Calculated properties

DFT (LDA) run on TiGeO4 (I-4m2), (100) surface, 7.4 Å film finished: ionization energy = 7.56 eV
WC run on RbLi2YCl6 (R-3) finished: calculated width of the largest electronic gap close to EF = 5.097 eV, calculated energy gap between occupied and unoccupied states = 5.097 eV
rev-vdW-DF2 run on Hf₃Ru₂Pd(110) slab (P4/mmm), slab thickness = 9.0 Å finished: WF = 4.47 eV
hybrid DFT (HSE06) run on Cd3Zn3S4Se2 (C2), (100) surface, 12.1 Å film finished: E_surf = 0.35 J m⁻²
DFT-PBEsol run on SrMgAlSn₂ (I4̄m2), point defect Bi(Sn), substitution level 1/10 finished: DOS within ~0.4 eV of EF = 0.364 states/eV per atom
r2SCAN+rVV10 run on RuRh₂Co₂Al₅ (Cm) finished: DOS within ~0.2 eV of EF = 0.174 states/eV per atom
HISS+SOC run on K5AuP2 (R-3m), (11-20) surface, 11.1 Å film finished: calculated electronic band gap = 0.74 eV
hybrid DFT (HSE06) run on MnTi₃C₂As₂ (P3m1), point defect B(C) (next to 3 Mn and 3 Ti), substitution level 1/8 finished: DOS within ~0.4 eV of EF = 0.337 states/eV per atom, spin polarization near the Fermi level = -20.78 %, total spin magnetic moment of the cell = 9.177 Bohr magnetons, largest local spin magnetic moment μ_spin = 3.117 Bohr magnetons
DFT-PBEsol run on LiVTiSe4 (Cm), (010) surface, 6.9 Å film finished: E_surf = 0.57 J m⁻²
hybrid DFT (HSE06) run on Sc₂AsS(112̄0) slab (R3̄m), slab thickness = 7.5 Å (remark: doubtful: it includes the strain energy of another functional's geometry) finished: E_surf = 1.26 J m⁻²
DFT (r2SCAN) run on In₃AsSb₂(010) slab (Cmc2₁), slab thickness = 9.3 Å finished: WF = 4.32 eV
r2SCAN+D3(BJ)-ATM run on Cs₂Rb₂HgBi₂ (R3̄m) finished: V/N = 53.9 Å³/atom
hybrid DFT (HSE06) run on BaMn₂Bi₂ (P2₁/m) (remark: not the ground state; doubtful: it relaxed to a cell whose proportions differ from the given one's by over 8%) finished: calculated electronic band gap = 0.00 eV
DFT (r2SCAN) run on Sc₄Ta₂B₃C (P1) finished: formation enthalpy = -0.40 eV per atom
PBEsol+DMFT run on Ti₂FeIr (Fm3̄m), point defect Ti(Fe)[0], 32 atoms per supercell finished: max. long-lived d moment (PM state) = 0.826 Bohr magnetons, instantaneous d-shell moment (maximum over sites) = 1.864 Bohr magnetons
HISS run on AsP, sheet finished: ionization energy = 6.60 eV
N12 run on CaCu2P2 (I4/mmm), neutral Ca vacancy, 25-atom cell, from the pure elements finished: formation enthalpy = 2.00 eV
DFT (r2SCAN) run on hR24-WB₃(101̄0) slab (R3̄m), slab thickness = 7.5 Å finished: E_surf = 3.71 J m⁻²
DFT (r2SCAN) run on HfZr5AlAs2 (Amm2) finished: DOS within ~0.4 eV of EF = 0.417 states/eV per atom, G_Hill = 67.71 GPa, aggregate Young's modulus Y (VRH) = 172.2 GPa, enthalpy of mixing ΔH_mix from the P6̄2m end members Zr₆AlAs₂ and Hf₆AlAs₂ = 17.09 meV per atom, polycrystalline Poisson's ratio ν (Hill average) = 0.271, longitudinal sound speed in the polycrystalline material = 5.399 km s⁻¹
HSE12 run on Li₂AgMnCl₆ (P1) finished: calculated width of the largest electronic gap close to EF = 2.423 eV, calculated energy gap between occupied and unoccupied states = 1.108 eV, largest local spin magnetic moment μ_spin = 3.981 Bohr magnetons
optB88-vdW run on ilmenite-type ZnSiO₃ (R3̄) finished: V/N = 9.3 Å³/atom; vs experimental value: ZnSiO3 (C2/c): volume = 11.05 Å³/atom (diffraction)
r2SCAN+rVV10 run on Cs₄AuHCl₂ (P2/m), point defect Se(Cl) (site 1 of 2), substitution level 1/8 finished: total spin magnetic moment of the cell = 1 Bohr magnetons, largest local spin magnetic moment μ_spin = 0.781 Bohr magnetons
r2SCAN+rVV10 run on NiAg2Cu4 (I4mm), neutral Ni-on-Cu antisite (next to 12 Cu and 1 Ni), 35-atom cell finished: DOS within ~0.4 eV of EF = 0.464 states/eV per atom
PET-OMat-S (machine-learned potential) run on ordered InP₀.₅Sb₀.₅ (Cm) finished: G_Hill = 24.06 GPa, aggregate Young's modulus Y (VRH) = 61.30 GPa, polycrystalline Poisson's ratio ν (Hill average) = 0.274, empirically predicted hardness HV = 3.633 GPa, longitudinal sound speed in the polycrystalline material = 3.893 km s⁻¹, polycrystalline shear wave velocity = 2.173 km s⁻¹
optB88-vdW run on damiaoite (PtIn₂) finished: DOS within ~0.4 eV of EF = 0.387 states/eV per atom
WC run on Cu₂ZnGeTeSe₃ (P1) (remark: doubtful: it includes the strain energy of another functional's geometry) finished: formation enthalpy = -0.19 eV per atom
hybrid DFT (HSE06) run on La2Au (Pnma), (001) surface, 14.1 Å film finished: calculated electronic band gap = 0.00 eV
DFT-PBEsol run on CuTa2O6 (Imm2) finished: formation enthalpy = -2.30 eV per atom
BEEF-vdW run on WRh2Cu, (100) film, about 8 Å thick ({110} on the underlying tetragonal axes), with Ag for the outermost Cu finished: WF = 5.03 eV
rev-vdW-DF2 run on WV₃Se₈ (Cm) finished: magnetic moment = 0.15 μB per atom
DFT-PBEsol run on NdCoSi3 (I4mm), (100) surface, 6.1 Å film finished: magnetic moment = 0.65 μB per atom
r2SCAN+rVV10 run on CaB₂GeO₆ (R3̄), point defect Bi(Ge), substitution level 1/4 finished: total spin magnetic moment of the cell = 1 Bohr magnetons, largest local spin magnetic moment μ_spin = 0.173 Bohr magnetons